DFT results

HSE06 run on rhombohedral B2NP (R3m, rhombohedral) finished: formation energy per atom = -0.35 eV per atom
PET-MAD-S 1.6+D3(BJ) (machine-learned potential) run on trigonal ordered ZnS0.5Se0.5 (P3m1, trigonal), external pressure of 4 GPa finished: volume = 19.8 Å^3/atom
r2SCAN+D3(BJ)-ATM run on tetragonal Cs2SI4Br2 (I4/mmm, tetragonal) (remark: doubtful: it includes the strain energy of another functional's geometry) finished: formation energy per atom = -1.05 eV per atom
HSE06 run on ScIn2GaO6 (P-6m2) finished: calculated E_gap = 3.54 eV
r²SCAN run on cubic MgSc2O4 (Fd-3m, cubic) finished: lowest optical phonon frequency at Γ (imaginary shown as negative) = 132.3 1/cm, mean phonon thermal conductivity κph at a temperature of 300 K = 23.67 W/mK, average lattice thermal conductivity of the isotopically pure crystal at 300 K = 23.85 W/mK
LDA run on cubic LiNbOsPb (F-43m, cubic) (remark: doubtful) finished: one-third of the trace of the high-frequency dielectric tensor = 27.92, zero-frequency electronic refractive index (directional average) = 5.284
r²SCAN run on tetragonal Sc3TiZn4 (P4/mmm, tetragonal) finished: density ρ = 5.238 g/cm³, mean nearest-neighbor separation = 2.815 Å, a = 3.269 Å, c-axis lattice parameter = 13.18 Å, d_avg (Zn site to first-shell neighbours) = 3.013 Å
PBEsol run on rhombohedral InRhF6 (R-3, rhombohedral) finished: lowest optical phonon frequency at Γ (imaginary shown as negative) = 135.3 1/cm, one-third of the trace of the high-frequency dielectric tensor = 3.352, zero-frequency electronic refractive index (directional average) = 1.831
BLYP run on orthorhombic SiS2 (Pna21, orthorhombic), ε_biax = +1.5% in the (001) plane finished: calculated E_gap = 3.15 eV
HSE06 run on tetragonal Co2HfSi2 (I4/mmm, tetragonal), ε_biax = -2% in the (110) plane finished: calculated E_gap = 0.00 eV
PBEsol run on Be2Hg2Se3S (Pm) (remark: doubtful) finished: static dielectric constant = 14.2
LDA run on Pb3SnSe2S2 (C2/m) finished: S-wave velocity of the polycrystalline material = 2.119 km/s, Debye temperature ΘD from the average sound velocity = 238.7 K
HSE06 run on trigonal CsSrInI6 (P312, trigonal) finished: calculated E_gap = 2.82 eV
r²SCAN run on rhombohedral AuSbSe2 (R-3m, rhombohedral) finished: density of states within about 0.2 eV of the Fermi energy = 0.296 states/eV per atom, average electron speed at the Fermi level = 8.026 10⁵ m/s
r²SCAN run on Mg2SiO4 (P-3m1), +3.6% uniaxial strain along [11-20], other dimensions held finished: static dielectric constant = 9.2 [expt.: unstrained Mg2SiO4 (forsterite, Pnma): static permittivity 6.3 (commercial microwave dielectric ceramic)]
LDA run on orthorhombic MgCd3Se2Te2 (Cmm2, orthorhombic) finished: volume = 29.4 Å^3/atom
PBEsol run on monoclinic Cs3KAu2P2 (Pm, monoclinic) finished: formation energy per atom = -0.46 eV per atom
WC run on Ta2VCo2Mo (C2/m) finished: density of states within about 0.2 eV of the Fermi energy = 1.306 states/eV per atom
MS-B86bl run on orthorhombic Mn5Si (Cmmm, orthorhombic) (remark: doubtful) finished: calculated E_gap = 0.00 eV
r²SCAN run on cubic Ir2CuPt (Fm-3m, cubic) finished: volume = 14.1 Å^3/atom
r²SCAN run on L12 CrPd3 (Pm-3m), -1.5% uniaxial strain along [001] finished: calculated E_gap = 0.00 eV
HSE06 run on WPtCu (P-6m2) finished: density of states within about 0.2 eV of the Fermi energy = 0.308 states/eV per atom, average electron speed at the Fermi level = 6.401 10⁵ m/s, polycrystalline shear modulus in the Voigt-Reuss-Hill approximation = 115.2 GPa, isotropic Young's modulus in the Voigt–Reuss–Hill (VRH) scheme = 303.2 GPa, elastic constant C11 = 466.2 GPa, elastic constant C12 = 215.9 GPa
HSE06 run on NaMnO2 (P2/c) finished: maximum spin magnetic moment on a single atom = 3.441 Bohr magnetons [expt.: NaMnO2 (C2/m): ordered moment 2.92 μB (for Mn, neutron powder diffraction)]
PBEsol run on rhombohedral Ba2NiCu (R3m, rhombohedral) finished: lowest optical phonon frequency at Γ (imaginary shown as negative) = 48.65 1/cm, ab-plane electron-phonon resistivity at 300 K = 49.54 μΩ·cm, phonon-limited electrical resistivity ρc at 300 K = 50.44 μΩ·cm, EPC constant λ = 0.484, electron mean free path at 300 K = 3.985 nm
r²SCAN run on cubic TaV3C4 (Pm-3m, cubic) finished: formation energy per atom = -0.58 eV per atom
PET-OMAD-S (machine-learned potential) run on rhombohedral CaPbSSe (R3m, rhombohedral) finished: bulk modulus B0 = 51 GPa
vdW-DF2 run on triclinic VN2F4 (P-1, triclinic) (remark: doubtful) finished: mh* (harmonic average over directions) = 7.391 m0
GW (G₀W₀@r2SCAN) run on monoclinic InGaY4N6 (Cm, monoclinic) finished: calculated direct band gap = 1.923 eV
r²SCAN run on tetragonal SrLa2O2F4 (I4/mmm, tetragonal) (remark: without LO-TO splitting) finished: highest-frequency Γ mode without LO–TO splitting = 557 1/cm
LDA run on tetragonal KCs2F3 (I4/mmm, tetragonal) (remark: doubtful: it relaxed to a cell whose proportions differ from the given one's by over 8%) finished: calculated direct band gap = 3.037 eV
optB88-vdW run on hexagonal MoVTe4 (P-6m2, hexagonal), -1.5% strain applied along the [1-100] axis finished: maximum spin magnetic moment on a single atom = 0.952 Bohr magnetons
HSE06 run on orthorhombic HfSe2 (Pbca, orthorhombic) finished: calculated E_gap = 1.53 eV [expt.: HfSe2 (1T octahedral layered, P-3m1): band gap 1.13 eV]